Calculated properties

monoclinic NiAl (nickel monoaluminide) (C2/m), -1% biaxial strain in the (010) plane by EAM (force field) => volume 12.1 Å³ per atom [measured: unstrained NiAl (Pm-3m): volume = 11.96 Å³/atom (diffraction)]
Co2PBr (P-6m2) by r2SCAN => volume 14.2 Å³ per atom
tetragonal Ru2PtCuAl2 (P4/mmm) by PBEsol => volume 13.2 Å³ per atom
cubic BaSrHf2O6 (Fm-3m) by LDA => volume 13.5 Å³ per atom
Pt2GeSi (P21/m) by AM05 => volume 15.6 Å³ per atom
trigonal VMoN2 (P3m1), -1% biaxial strain in the (0001) plane by MACE-MPA-0 (machine-learned potential) => volume 9.3 Å³ per atom
monoclinic AlBP2 (Cm) by LDA => volume 16.3 Å³ per atom
trigonal YLuO3 (P3m1) by PBEsol => volume 12.9 Å³ per atom
tetragonal Na3AuBr4 (I4/mmm) by PET-OMAD-S (machine-learned potential) => volume 24.9 Å³ per atom
tetragonal HfNbC2 (P4/mmm) by PET-OMAD-S (machine-learned potential) => volume 11.6 Å³ per atom
rhombohedral SnGeSeTe (R3m), +3% uniaxial strain along [0001] by PBE => volume 28.9 Å³ per atom
rhombohedral In7GaAsSb7 (R3m), -1.2% uniaxial strain along [0001] by PBE => volume 34.7 Å³ per atom
trigonal GaAl2PAs2 (P3m1), -0.5% uniaxial strain along [0001] by SevenNet-l3i5 (machine-learned potential) => volume 22.5 Å³ per atom
rhombohedral Hf2ZrGeO8 (R3m) by r2SCAN => volume 10.4 Å³ per atom
rhombohedral MgSiPAs (R3m) by PBEsol => volume 22.2 Å³ per atom
monoclinic GeSiN2O (Cm) by PBE => volume 13.1 Å³ per atom
trigonal WMoS3Se (P3m1) by PET-OMat-S+D3(BJ) (machine-learned potential) => volume 18.1 Å³ per atom
pyrochlore Cd2Re2O7 by PBEsol => volume 12.3 Å³ per atom [measured: volume = 12.13 Å³/atom (diffraction)]
wurtzite AlAs (P63mc) by GFN1-xTB (tight binding) => volume 21.7 Å³ per atom [measured: AlAs (F-43m): volume = 22.67 Å³/atom (diffraction)]
monoclinic SnGe4Se5 (Cm) by MACE-MPA-0 (machine-learned potential) => volume 24.6 Å³ per atom
CsBaI3 (Pm-3m) by SevenNet-0+D3(BJ) (machine-learned potential) => volume 57.4 Å³ per atom
monoclinic Ga2Al2SnO8 (C2/m) by PBEsol => volume 11.2 Å³ per atom
cubic FePb2TaO6 (Fm-3m) by PBEsol => volume 12.7 Å³ per atom
rock salt rubidium chloride (Fm-3m) by PBE+D3 => volume 38.4 Å³ per atom [measured: volume = 35.60 Å³/atom (diffraction)]
hexagonal MoPtS4 (P-6m2), -1.6% uniaxial strain along [11-20] by PBE+D3(BJ) => volume 17.8 Å³ per atom
tetragonal Sc2InYN4 (P4/mmm) by SevenNet-0 (machine-learned potential) => volume 12.8 Å³ per atom
rhombohedral Sc2MgHfO6 (R-3), at 3 GPa by PBEsol => volume 11.8 Å³ per atom
rhombohedral FePO3 (R3m), -0.5% biaxial strain in the (0001) plane by PBEsol => volume 12.5 Å³ per atom
Nb3CrSe6 (P6322) by PET-OMat-S (machine-learned potential) => volume 20.4 Å³ per atom
Fe5Co2MnNi2 (P4/mmm) by PBEsol => volume 10.9 Å³ per atom
La3TiAl2O9 (P4/mmm), +2% biaxial strain in the (001) plane by PBEsol => volume 11.5 Å³ per atom
trigonal BaCd2Sb2 (P-3m1) by PET-OMat-S (machine-learned potential) => volume 33.7 Å³ per atom